Cu2ZnGeTeS3 (Cm) by HISS → calculated band gap E_g 1.54 eV
B19 TiPd, +3.38% [001]/[100] shear strain by r²SCAN → calculated band gap E_g 0.00 eV
YLuTaAsO8 (I-4m2) by TASK → calculated band gap E_g 5.95 eV
LiAgTa2O6 (R3) by LDA → calculated band gap E_g 2.08 eV
KNbS3 (R-3) by LDA → calculated band gap E_g 1.28 eV
Al6SbAs5 (Cm) by BEEF-vdW → calculated band gap E_g 0.22 eV
Mg2SiGeAs4 (I-4) by PBEsol → calculated band gap E_g 1.08 eV
LaCuAl2Ga (I4mm), -1.5% biaxial strain in the (001) plane by HSE06 → calculated band gap E_g 0.00 eV
GeS (P4/nmm) by HSE06 → calculated band gap E_g 1.01 eV; vs observed: GeS (Pnma): band gap = 1.59 eV (single crystal, room-temperature absorption)
Ge3C (P-3m1) by GFN1-xTB (tight binding) → calculated band gap E_g 0.00 eV
Mg2LaHgP3 (P63/mmc) by rev-vdW-DF2 → calculated band gap E_g 0.00 eV
InGaAl2Sb4 (P-4m2) by PBEsol → calculated band gap E_g 0.46 eV
NaSnIrH6 (P3m1), cell parameters taken from NaPbIrH6 by DSH+SOC → calculated band gap E_g 2.67 eV
ZnBeAsH (P3m1) by LDA → calculated band gap E_g 0.00 eV
HfSeH2 (R-3m), biaxially strained by -3% in the (0001) plane, cell otherwise fixed by r2SCAN+rVV10 → calculated band gap E_g 0.66 eV
CdZn2S2Se (I-4m2), at p = 3 GPa by HSEsol → calculated band gap E_g 2.42 eV